DFT results

| compound | symmetry | case | method | result | measured |
|---|---|---|---|---|---|
| Sc3GeTe2 | Fddd | - | r²SCAN | total magnetic moment per atom 0.00 μB per atom | - |
| Sr2Si5N8 | Pmn21 | (100) face | r2SCAN+rVV10 | valence band maximum below the vacuum level 5.46 eV | - |
| YHf3N4 | Cmmm | - | PBEsol | crystallographic density Dx 11.79 g/cm3; formation energy ΔEcp relative to the most competing phases 27 meV atom⁻¹; density of states at the Fermi energy 0.26 per eV per atom | - |
| Cu2InBSe4 | I-4 | temperature: 300 | PBEsol | κ_lat,c (300 K, BTE, PBEsol) 3.38 W/m-K | - |
| MgPt2Zn4 | P42/mnm | start: r²SCAN | G0W0@r2SCAN | G0W0 quasiparticle lifetime of electrons 2 eV above the Fermi level 11.7 fs; G0W0 electron inelastic mean free path at 2 eV 8.8 nm; quasihole lifetime at 2 eV from one-shot GW 11.1 fs; hole IMFP at 2 eV (G0W0) 3.4 nm; G0W0 electron inelastic mean free path at 5 eV 2.29 nm | - |
| La2ScSi2 | P4/mbm | - | r2SCAN+rVV10 | cell volume per atom 25.4 Å3/atom | - |
| Pt5GaP | P4/mmm | - | r²SCAN | E_form -0.50 eV/atom | - |
| MoNi8 | I4/mmm | - | PBEsol | K0 244 GPa | - |
| Na3Ag3Ga8 | Immm | - | r²SCAN | E_form -0.14 eV/atom | - |
| chalcopyrite MgSnAs2 | - | - | HSE06 | Nv*K* for holes (HSE06) 0.9; smallest eigenvalue of the HSE06 hole effective mass tensor 0.40 mₑ; largest principal hole effective mass (HSE06) 0.56 mₑ; smallest HSE06-calculated vertical energy distance from the hole band to the next band near the VB edge 0.01 eV; assured hole complexity factor calculated with the HSE06 hybrid functional 0.9; assured m*_DOS,h (HSE06) 0.46 mₑ | - |
| Hf2Ge | I4/mcm | (111) face | r²SCAN | work function φ 3.89 eV | - |
| BaSiP2 | I-42d | (110) face | r²SCAN | surface energy σ 0.53 J/m2 | - |
| diarsenic triselenide | R-3m | - | r2SCAN+D4 | K0 38 GPa | As2Se3 (amorphous): bulk modulus = 14.37 GPa (298 K, adiabatic) |
| ZnSnO2 | C2/m | - | r²SCAN | E_form -1.39 eV/atom | - |
| Pd13Te2 | C2/m | - | r²SCAN | bandwidth of hyperbolic dispersion 0.00 eV; C* value in CIELAB colour space 6.3; L* colour parameter 83; CIELAB a* 1; b* value 6; minimum plasma energy over polarizations 3.19 eV | - |
| Nd6C3F2 | C2/m | (001) face | r²SCAN | surface energy σ 0.53 J/m2 | - |
| CaSc2S4 | Pnma | (101) surface | r2SCAN+rVV10 | surface energy σ 0.94 J/m2 | - |
| calcite (calcium carbonate) | - | - | r2SCAN+rVV10 | frequency of the highest optical mode at q = 0 neglecting LO–TO splitting 1446 1/cm; wavenumber of the most intense Raman band in the 120–400 cm⁻¹ region 293 1/cm; Raman scattering efficiency of the strongest peak in the 120–400 cm⁻¹ range 41.6 10⁻⁹ per cm and steradian; integrated intensity of the strongest Raman peak between 120 and 400 cm⁻¹ relative to the whole spectrum 41 %; differential Raman cross-section per unit volume summed over all non-LO lines between 120 and 400 cm⁻¹ 52.4 10⁻⁹ per cm and steradian | CaCO3 (calcite, R-3c): highest zone-centre phonon = 1440 cm⁻¹ (powder, film, micro-Raman) |
| CdSnGeAsP | P1 | (110) face | r²SCAN | surface energy σ 0.61 J/m2 | - |
| ScTi2N2 | Immm | - | linear response in r2SCAN | dimensionless e-ph coupling constant 0.52 | - |
| InAlSb2 | I-42d | temperature: 900, bands: hse06, carriers: holes, doping: 19 | perturbation theory (r2SCAN) | AMSET input high-frequency relative permittivity 12.0 | - |
| SrS2 | I4/mcm | - | DD-r2SCANH with spin-orbit coupling | computed bandgap energy 2.95 eV | SrS2 (C2/c): band gap = 2.47 eV (nanostructure, diffuse reflectance) |
| Zr5Si3N | P63/mcm | - | r²SCAN | crystallographic density Dx 6.04 g/cm3; formation energy ΔEcp relative to the most competing phases 0 meV atom⁻¹; E_coh 6.42 eV/atom; density of states at the Fermi energy 0.36 per eV per atom | - |
| MgZn4S5 | I-4 | temperature: 300, grain: 20 | r²SCAN | κL along c at room temperature (r2SCAN-BTE) 19.72 W/m-K | - |